compound & symmetry & case & experimental value & method & remark & result \\
\hline
L12 scandium trialuminide & - & - & - & PET-OMat-S (machine-learned potential) & - & aggregate compressional wave velocity V_P 7.367 km/s; transverse acoustic velocity v_T in polycrystalline form 4.472 km/s; Debye characteristic temperature from elastic data 568.9 K \\
AlBNAs & R3m & - & - & LDA & - & calculated E_g^dir 0.687 eV \\
wurtzite silicon carbide & - & - & SiC (cubic, F-43m): smallest direct gap = 6.0 eV (300 K) & PBE0@PBE & - & calculated E_g^dir 5.736 eV \\
tetragonal germanium dioxide & - & - & band gap = 4.68 eV (rutile) & LDA & - & calculated band-gap energy 1.28 eV \\
Zn4Te3Se & P-43m, #215 & - & - & GGA-PBEsol & doubtful & average high-frequency dielectric constant 8.845; direction-averaged n(0) 2.974 \\
stishovite (silica) & - & - & shear modulus = 220 GPa (stishovite), Young's modulus = 536.2 GPa (single crystal, Hill average of measured single-crystal constants), Poisson's ratio = 0.204 (ultrasonic sound velocities), longitudinal speed of sound = 11.771 km/s (stishovite, single crystal, 298 K, Hill average from single-crystal constants, Brillouin scattering), transverse speed of sound = 6.898 km/s (stishovite, 298 K, ultrasonic pulse) & PET-OMAD-S (machine-learned potential) & - & G_H 203.4 GPa; E_VRH 491.7 GPa; total-energy difference E − E_P3121 60.07 meV atom⁻¹; polycrystalline Poisson's ratio ν (Hill average) 0.208; aggregate compressional wave velocity V_P 11.43 km/s; transverse acoustic velocity v_T in polycrystalline form 6.935 km/s \\
CdZnS2 & P-4m2, #115 & (001) in-plane biaxial strain of +2.4%, no out-of-plane cell relaxation & - & GGA-PBEsol & without LO-TO splitting & highest-frequency Γ mode without LO–TO splitting 286 cm-1 \\
C15 Pt2La & Fd-3m, #227 & - & - & GGA-PBEsol & - & electron-phonon coupling constant λ 0.205; electronic MFP λ_e (T = 300 K) 9.837 nm \\
zinc blende ZnS & F-43m, #216 & +3% (001) biaxial strain & - & LDA & doubtful & mean biaxial stress (tension positive) 2.605 GPa \\
Cu3Rh & Pm-3m, #221 & - & - & GGA-PBEsol & - & bulk modulus B_0 194 GPa \\
TaZrC2 & I4_1/amd, #141 & - & - & GGA-PBEsol & - & density ρ 10.48 g/cc; mean nearest-neighbour (NN) spacing 2.248 Å; lattice parameter along the a axis 4.541 Å; c lattice constant 9.100 Å; avg. NN distance at the Ta site (6 neighbors) 2.260 Å \\
AgTi3 & I4/mmm & - & - & AM05 & - & average DOS within approximately ±0.2 eV of the Fermi level 1.467 states/eV per atom; average electron speed at the Fermi level 1.999 10⁵ m/s \\